Simulation summary

Nb4AlC3 MAX phase by GGA-PBEsol -> effective isotropic shear modulus μ 156 GPa, effective isotropic Young modulus Y 381 GPa, effective isotropic Poisson ratio 0.224, stiffness matrix element C11 450 GPa, stiffness matrix element C12 132 GPa, stiffness matrix element C13 138 GPa; vs experiment: shear modulus 127 GPa, Young's modulus 306 GPa (413 MAX phase), Poisson's ratio 0.2 (413 MAX phase)
RbTiO(PO4) in Pna2_1 by RPBE -> effective isotropic shear modulus μ 39.9 GPa, effective isotropic Young modulus Y 99.9 GPa, effective isotropic Poisson ratio 0.252, stiffness matrix element C11 114 GPa, stiffness matrix element C12 37.8 GPa, stiffness matrix element C13 40.9 GPa
TeCl4 in C2/c by vdW-DF-cx -> atomic volume 30.9 A^3/atom; vs experiment: volume 29.59 Å³/atom (173 K, diffraction)
Ba4Ge3S9Cl2 in P6_3 by RPBE -> E_f -1.36 eV atom⁻¹